Calculated properties

When CoNiB (Ima2) (-0.5% biaxial strain in the (001) plane) is calculated with PBE, the unit cell dimension a is 4.188 Å, the b-axis length is 4.949 Å, the lattice constant c is 5.002 Å, the D_calc is 8.229 g/cm3, the average nearest-neighbour interatomic distance is 2.111 Å and the min. Ni–1NN distance is 2.121 Å.
When PtNi3Si8 (R-3m) is calculated with MACE-MPA-0 (machine-learned potential), the Hill-averaged shear modulus GH is 35.72 GPa, the Hill Young's modulus EH is 99.34 GPa, the C11 is 190.3 GPa, the C12 is 122.2 GPa, the C13 is 131.0 GPa and the C33 is 220.8 GPa.
Experimentally, SiC (P63mc) has a volume of 10.36 Å³/atom (6-layer polytype, diffraction). When moissanite-6H (SiC) (started as P63mc) is calculated with PBEsol, the cell volume per atom is 10.4 Å3/atom.
In the lab, ZnS (F-43m) shows a volume of 19.78 Å³/atom (diffraction). We ran r2SCAN on zinc-blende ZnS (F-43m) and found that its cell volume per atom is 19.6 Å3/atom.
We ran r2SCAN+D3(BJ) on a sheet of SnO and found that its ionisation energy is 5.68 eV.
When Pb2SnTiO6 (Pmm2) is calculated with HSEsol, the calculated direct gap Eg,dir is 3.011 eV.
We ran PBEsol on HfZr3O8 (Pmm2) (-1.2% uniaxial strain along [001]) and found that its strain energy Es is 1.740 meV atom⁻¹ and its uniaxial stress σ (positive in tension) is -3.954 GPa.
We ran PBE on Li4WO4 (I4/m) and found that its heat of formation is -1.97 eV atom⁻¹.
We ran rVV10 on Pb2Si4CGe5 (P3m1) (at 1.5 GPa) and found that its cell volume per atom is 22.1 Å3/atom.
When BaSrMgTeO6 (F-43m) is calculated with PBE, the cell volume per atom is 13.4 Å3/atom.
When a sheet of PbO is calculated with PBEsol, the unit cell dimension a is 4.716 Å, the b-axis length is 5.541 Å, the average nearest-neighbour interatomic distance is 2.229 Å, the out-of-plane distance between the outermost atoms is 2.712 Å, the min. Pb–1NN distance is 2.229 Å and the longest Pb–X distance (X = first-shell neighbor) is 2.462 Å.
When Pt2HgSe3 (P-3m1) is calculated with PBE, the heat of formation is -0.36 eV atom⁻¹.
We ran PBE on Ta3NbS10 (P4mm) (at 2 GPa) and found that its relative volume change is -3.772 %.
When CaCdGeP2 (P63mc) is calculated with PBE, the cell volume per atom is 24.1 Å3/atom.
As measured, unstrained MgTe (phase not stated) has a band gap of 3.5 eV (approximate value). When NiAs-type MgTe (P63/mmc) (-2% biaxial strain in the (10-10) plane) is calculated with HSE06@PBE, the calculated VBM–CBM gap is 1.41 eV.
We ran r2SCAN on HfWTaC3 (P-3m1) (at 15 GPa) and found that its density of states within about 0.4 eV of the Fermi energy is 0.292 states/eV per atom.
As measured, MgGeN2 (Pna21) has a band gap of 4.28 eV (film, optical transmittance). When MgGeN2 (P3m1) is calculated with GW (G0W0@PBE), the calculated VBM–CBM gap is 0.79 eV.
When Sr3ZrRhO7 (I4mm) is calculated with r2SCAN, the magnetic moment per atom is 0.10 μ_B/atom.
When unstrained Al2O3 (α, R-3c) is measured, the band gap is 8.8 eV (300 K). When theta-Al2O3 (+2% uniaxial strain along [001], other dimensions held) is calculated with PBEsol, the calculated direct gap Eg,dir is 4.674 eV.
In experiments on Sn (Fd-3m), the Debye temperature is 210 K (gray). In experiments on Sn (I41/amd), the Poisson's ratio is 0.34 (298 K), the Vickers hardness is 7 kgf/mm² (microhardness), the longitudinal speed of sound is 3.32 km/s (298 K) and the transverse speed of sound is 1.67 km/s (298 K). When α-Sn (Fd-3m) is calculated with r2SCAN, the ν_VRH is 0.254, the Vickers hardness HV from an empirical formula is 3.826 GPa, the aggregate compressional wave velocity VP is 3.712 km/s, the speed of sound (shear waves, polycrystal) is 2.132 km/s and the θD from the mean sound velocity is 214.8 K.
When WMoRh3Al7 (P312) is calculated with PET-OMAD-S (machine-learned potential), the cell volume per atom is 14.5 Å3/atom.
We ran HSE06 on CsFeTe2 (C2/c) and found that its magnetic moment per atom is 0.00 μ_B/atom.
We ran PET-OMat-S (machine-learned potential) on Fe3CoB2 (Fmm2) (-1.6% biaxial strain in the (010) plane) and found that its cell volume per atom is 8.8 Å3/atom.
We ran PBEsol on CoNiGe4 (R-3m) (-1% uniaxial strain along [0001]) and found that its cell volume per atom is 14.7 Å3/atom.